aluminum orthotantalate (AlTaO$_{4}$) (space group C2/c, #15), (010) slab, 5.0 Å thick film by HSE06@PBE => calculated E$_{g}$^dir 5.101 eV
NbP (space group I41md), (110) surface, 3.5 Å film by GGA-PBE => mean nearest-neighbor separation 2.463 Å, z$_{max}$ − z$_{min}$ of the slab's atomic positions 2.793 Å, minimum distance between any two atoms 2.441 Å
(11$\bar{2}$0)-oriented AuCuSnBi surface (space group P3m1, #156), 6.7 Å thick film by PET-MAD-S 1.6 (machine-learned potential) => surface energy σ 0.66 J m-2
MgHgS2 (space group P4/mmm), (110) surface, 16.3 Å film by GGA-PBE => mean nearest-neighbor separation 2.651 Å, z$_{max}$ − z$_{min}$ of the slab's atomic positions 13.91 Å, minimum distance between any two atoms 2.518 Å
ordered W$_{0.5}$Mo$_{0.5}$S$_{2}$ (space group P$\bar{3}$m1, #164), neutral antisite tungsten on the molybdenum sublattice, calculated in a cell of 48 atoms by HSE => calculated widest band gap in the vicinity of the Fermi level 1.366 eV, calculated energy gap between occupied and unoccupied states 1.366 eV [experiment: undoped W0.5Mo0.5S2 (alloy, P63/mmc): band gap 1.4 eV (photoluminescence at ambient conditions)]
ordered Zr$_{0.2}$Ti$_{0.8}$N (space group R$\bar{3}$m, #166), boron incorporated on the nitrogen sublattice (site 1 of 3), 5% B doping by GGA-PBEsol => D(E) averaged from about 0.4 eV below to about 0.4 eV above E$_{F}$ 0.374 states/eV per atom
(100)-oriented theta-aluminum(III) oxide surface (space group C2/m, #12), 5.8 Å thick film by PBE0@PBE => calculated E$_{g}$^dir 6.754 eV [experiment: bulk Al2O3 (hR10, R-3c): band gap 8.7 eV (ceramic, >99% purity)]
Ba$_{2}$PbHfO$_{6}$ (space group Fm$\bar{3}$m, #225), antimony incorporated on the lead sublattice, 1/4 substitution by PET-MAD-S 1.6+D3(BJ) (machine-learned potential) => ΔE$_{sub}$ -2.30 eV
(010)-oriented ordered NiGe$_{0.5}$Si$_{0.5}$ surface (space group P2$_{1}$/m, #11), 5.1 Å thick film by GGA-PBE => vacuum work function 4.51 eV
Ti$_{3}$Rh$_{5}$ (space group Pbam, #55), palladium incorporated on the rhodium sublattice (next to 6 Rh and 6 Ti), 10% Pd doping by GGA-PBE => cell parameter a 5.423 Å, lattice constant b 10.56 Å, lattice constant c 4.112 Å, mean distance between the dopant and its 12 nearest neighbours 2.797 Å, relative change in volume per atom 0.623 %
LiAgCl2 (space group R-3m), (11-20) surface, 3.7 Å film by GGA-PBE => calculated E$_{g}$^dir 4.026 eV
CaPbB4C4 (space group I422, No. 97) by GGA-PBE => cell parameter a 5.381 Å, lattice constant c 8.089 Å
Lu$_{3}$AlO$_{6}$ (space group R$\bar{3}$, #148) by r²SCAN => hole effective mass m$_{h}$* harmonically averaged over directions 2.076 m₀, G$_{VRH}$ 80.58 GPa, Young's modulus (Voigt–Reuss–Hill average) 209.9 GPa, stiffness matrix element C11 312.1 GPa, stiffness matrix element C12 109.8 GPa, stiffness matrix element C13 130.1 GPa
sodium octafluoroprotactinate (Na$_{3}$PaF$_{8}$) (space group I4/mmm, #139), cadmium incorporated on the sodium sublattice (site 1 of 2), 1/6 substitution by r2SCAN+D3(BJ)-ATM (remark: doubtful: it includes the strain energy of another functional's geometry) => ΔE$_{sub}$ 2.85 eV
(100)-oriented BaAl$_{4}$ surface (space group I4/mmm, #139), 9.1 Å thick film by GGA-PBE => vacuum work function 3.47 eV
ordered Sn$_{0.25}$Si$_{0.75}$ (space group P3m1, #156) by DFT-LDA => ΔH$_{f}$ 0.14 eV per atom
ordered Sn$_{0.5}$Ge$_{0.5}$O$_{2}$ (space group Pnc2, #30) by rigid-ion Morse (force field) => V/N 10.6 Å³ per atom
NaGeNO (space group Pca21) by GGA-PBEsol (remark: without LO-TO splitting) => highest-frequency Γ mode without LO–TO splitting 830 cm⁻¹
(10$\bar{1}$1)-oriented CoAl$_{4}$ surface (space group R$\bar{3}$m, #166), 7.3 Å thick film by GGA-PBE => surface energy σ 1.08 J m-2
(10$\bar{1}$0)-oriented CoCu surface (space group P6$_{3}$/mmc, #194), 8.6 Å thick film by GGA-PBE => vacuum work function 4.79 eV
In$_{3}$Al$_{3}$Ga$_{2}$As$_{8}$ (space group Pm, #6) by HSE03 (remark: doubtful: it includes the strain energy of another functional's geometry) => mixing enthalpy with respect to Amm2 In$_{3}$Ga$_{5}$As$_{8}$ and Amm2 In$_{3}$Al$_{5}$As$_{8}$ -0.009 meV/atom
(001)-oriented MoFe$_{2}$B$_{4}$ surface (space group Immm, #71), 12.5 Å thick film by SevenNet-l3i5 (machine-learned potential) => surface energy σ 2.41 J m-2
ordered Cd0.25Zn0.75Se0.25S0.25Te0.5 (space group Cm) by PET-OMAD-S (machine-learned potential) => G$_{VRH}$ 21.58 GPa, Young's modulus (Voigt–Reuss–Hill average) 57.14 GPa, maximum phonon frequency at Γ (simulation cell) 264.7 cm⁻¹, mixing enthalpy with respect to Cmm2 CdZn$_{3}$Se$_{2}$Te$_{2}$ and Cmm2 CdZn$_{3}$S$_{2}$Te$_{2}$ 0.828 meV/atom
barium dioxide (BaO$_{2}$) (space group Pnma, #62) by PBE+D3(BJ) => calculated widest band gap in the vicinity of the Fermi level 3.589 eV, calculated energy gap between occupied and unoccupied states 3.589 eV
ordered Ge$_{0.5}$Si$_{0.5}$O$_{2}$ (space group Pmmm, #47) by GGA-PBEsol => conduction-band effective mass 0.33 m₀
MgZnO2 (space group P3m1), Al substituting for Zn (site 2 of 2), 1 in 8 by r²SCAN => ΔE$_{sub}$ -2.27 eV
GaAlP2 (space group R3m), neutral Li interstitial, 32-atom cell by r²SCAN => greatest distance moved by any host atom 0.064 Å
InSb3Te6 (space group Cm) by r2SCAN+D3(BJ) (remark: doubtful) => D(E) averaged from about 0.2 eV below to about 0.2 eV above E$_{F}$ 0.060 states/eV per atom
(010)-oriented InGa$_{2}$Al$_{3}$N$_{6}$ surface (space group Cm, #8), 9.6 Å thick film by PET-OMat-S (machine-learned potential) => surface energy σ 1.89 J m-2
cobalt metal (Co) (space group Fm$\bar{3}$m, #225), (001) slab, 12.1 Å thick film by GGA-PBEsol => vacuum work function 4.79 eV [experiment: Co (fcc, Fm-3m): work function 5 eV]
TiSi$_{3}$C$_{4}$ (space group P3m1, #156) by HSE => calculated E$_{g}$^dir 2.175 eV
CoNiAg$_{2}$Cu$_{4}$ (space group P4/nmm, #129) by r²SCAN (remark: doubtful: it includes the strain energy of another functional's geometry) => ΔH$_{f}$ 0.21 eV per atom